Simulation summary

CrFeTeO6 (P4_2nm) | r2SCAN+U | largest atomic moment 4.01 μB | magnetisation 0.24 T | lead of parallel spins over the best other order -44 meV per magnetic atom
Ca3MgFe2C6O18 (P-3) | r2SCAN meta-GGA | largest atomic moment 3.43 μB | magnetisation 0.00 T
Ba4Y2Fe2O11 (Pmc21) | r2SCAN meta-GGA | largest atomic moment 3.00 μB | magnetisation 0.00 T | lead of parallel spins over the best other order -4 meV per magnetic atom
antiperovskite SnFe3C (Pm-3m) | r2SCAN meta-GGA | largest atomic moment 2.20 μB | magnetisation 0.00 T | size of the spin polarisation at Fermi level 0.00 % | lead of parallel spins over the best other order -63 meV per magnetic atom
cobalt(II) hydroxide (C2/m) | r2SCAN+U+rVV10 | largest atomic moment 2.64 μB | magnetisation 0.00 T | lead of parallel spins over the best other order -1 meV per magnetic atom
CsCl-type CoTi | r2SCAN meta-GGA | largest atomic moment 1.40 μB | magnetisation 0.39 T | size of the spin polarisation at Fermi level 66 % | lead of parallel spins over the best other order 84 meV per magnetic atom
MoTl2Cl6 (I4/mmm) | r2SCAN meta-GGA | largest atomic moment 1.33 μB | magnetisation 0.00 T | lead of parallel spins over the best other order -7 meV per magnetic atom
K2Na4Co2O5 (P42/mnm) | r2SCAN+rVV10 | largest atomic moment 2.21 μB | magnetisation 0.00 T | lead of parallel spins over the best other order -115 meV per magnetic atom
monoclinic strontium cobalt tungstate | r2SCAN+U | largest atomic moment 2.62 μB | magnetisation 0.00 T | lead of parallel spins over the best other order -8 meV per magnetic atom; vs lab value: ordered moment = 2.35 μB (powder, for Co, 4 K, neutron diffraction)
VCaSiO5 (P2_1/c) | HSE06 hybrid DFT | largest atomic moment 0.72 μB | magnetisation 0.00 T | lead of parallel spins over the best other order -1 meV per magnetic atom
Sr3Ru2O7 (I4/mmm) | r2SCAN meta-GGA (remark: the magnetic order is undecided) | largest atomic moment 1.14 μB | magnetisation 0.30 T | size of the spin polarisation at Fermi level 84 % | lead of parallel spins over the best other order 0.0 meV per magnetic atom
Ga3Fe3Ge2 (P-1) | r2SCAN meta-GGA | largest atomic moment 2.55 μB | magnetisation 0.00 T | size of the spin polarisation at Fermi level 0.00 % | lead of parallel spins over the best other order -22 meV per magnetic atom
CuK6Si2O8 (P-1) | r2SCAN+rVV10 | largest atomic moment 0.61 μB | magnetisation 0.00 T | lead of parallel spins over the best other order -2 meV per magnetic atom
TaFeAs (Pnma) | r2SCAN meta-GGA | largest atomic moment 1.49 μB | magnetisation 0.00 T | size of the spin polarisation at Fermi level 0.00 % | lead of parallel spins over the best other order -54 meV per magnetic atom
Ga2NiCo (P4/mmm) | r2SCAN meta-GGA | largest atomic moment 0.90 μB | magnetisation 0.21 T | size of the spin polarisation at Fermi level 7 % | lead of parallel spins over the best other order 23 meV per magnetic atom
Fe12Mn17 (I-43m) | r2SCAN meta-GGA | largest atomic moment 3.74 μB | magnetisation 0.18 T | size of the spin polarisation at Fermi level 5 %